Calculated properties

## strontium [Fm-3m, #225]
GGA-PBEsol results
volume per atom: 51.9 Å³ per atom
measured: volume 56.32 Å³/atom (diffraction)

## 2H-YCuO2 [P63/mmc]
PET-OMAD-S (machine-learned potential) results
incompressibility: 124 GPa

## ordered Ta0.5Nb0.5Mo [Fm-3m, #225]
GGA-PBEsol results
incompressibility: 241 GPa

## lanthanum scandium oxide [P-6m2, #187]
PET-OMat-S (machine-learned potential) results
C44: 18.50 GPa
Poisson's ratio νH in the Hill approximation: 0.357
longitudinal sound velocity vl (polycrystalline): 6.123 km s⁻¹
S-wave velocity of the polycrystalline material: 2.886 km s⁻¹
elastic-constant Debye temperature TD: 363.3 K

## AgScO2 [P6_3/mmc, #194], on the lattice of AgGaO2
HSE03 results
theoretical smallest direct gap: 3.647 eV

## MoVC2 [R3m]
PET-MAD-S 1.6 (machine-learned potential) results
modulus of rigidity (Hill average): 47.18 GPa
Hill-averaged Young's modulus: 131.8 GPa
C11: 264.8 GPa
C12: 168.4 GPa
C13: 188.1 GPa
C33: 301.5 GPa

## HfTaNb2C4 [P4/mmm]
GGA-PBEsol results
lowest optical phonon frequency at Γ (imaginary shown as negative): 151.4 cm⁻¹
basal-plane ρe-ph at 300 K: 18.82 μΩ-cm
c-axis electron-phonon resistivity at 300 K: 17.55 μΩ-cm
λep: 0.692
mean free path of electrons at 300 K: 4.963 nm

## Ti3Mo3Al2 [R32, #155]
GGA-PBEsol results
remark: doubtful
bulk resistivity at room temperature: 203.9 μΩ-cm

## TiSiC2 [P3m1, #156], +2% uniaxial strain along [0001]
GGA-PBEsol results
lowest optical phonon frequency at Γ (imaginary shown as negative): 192.9 cm⁻¹
mean phonon thermal conductivity κph at a temperature of 300 K: 88.50 W/(m K)
phonon thermal conductivity κph in the plane normal to c at 300 K: 104.5 W/(m K)
lattice thermal conductivity parallel to c (300 K): 56.48 W/(m K)
isotropic average of the lattice thermal conductivity tensor at 300 K in the absence of isotopic disorder: 95.34 W/(m K)

## WSiC2 [P6_3mc, #186]
PET-OMat-S (machine-learned potential) results
modulus of rigidity (Hill average): 88.19 GPa
Hill-averaged Young's modulus: 232.8 GPa
C11: 346.3 GPa
C12: 200.9 GPa
C13: 91.84 GPa
C33: 480.9 GPa

## Nb2Si [P-3m1]
GGA-PBEsol results
bulk resistivity at room temperature: 16.9 μΩ-cm

## 2H-carborundum, +1.6% biaxial strain in the (0001) plane
GW (G0W0 from PBEsol) results
theoretical band gap: 3.25 eV
measured: unstrained SiC (2H, P63mc): band gap 3.3 eV (298 K, indirect, approximate)

## HfV2B6 [R-3m, #166]
GGA-PBEsol results
longitudinal sound velocity vl (polycrystalline): 8.835 km s⁻¹
S-wave velocity of the polycrystalline material: 5.552 km s⁻¹
elastic-constant Debye temperature TD: 893.7 K

## TiAgGa2 [P3m1, #156]
r2SCAN meta-GGA results
remark: doubtful
average band velocity magnitude at EF: 2.485 10⁵ m/s

## AgCd [Pm-3m]
GGA-PBE results
incompressibility: 75 GPa

## stishovite (silicon(IV) oxide) [P4_2/mnm, #136], at 16 GPa
DFT-LDA results
hole effective mass (harmonic mean over directions): 1.161 m_e
modulus of rigidity (Hill average): 233.3 GPa
Hill-averaged Young's modulus: 582.7 GPa
C11: 526.8 GPa
C12: 338.5 GPa
measured: SiO2 (P42/mnm) at ambient pressure: Young's modulus 531 GPa (ultrasonic sound velocities); SiO2 (stishovite (rutile structure), P42/mnm) at ambient pressure: C11 453 GPa (298 K), C12 211 GPa (298 K); SiO2 (stishovite, P42/mnm) at ambient pressure: shear modulus 220 GPa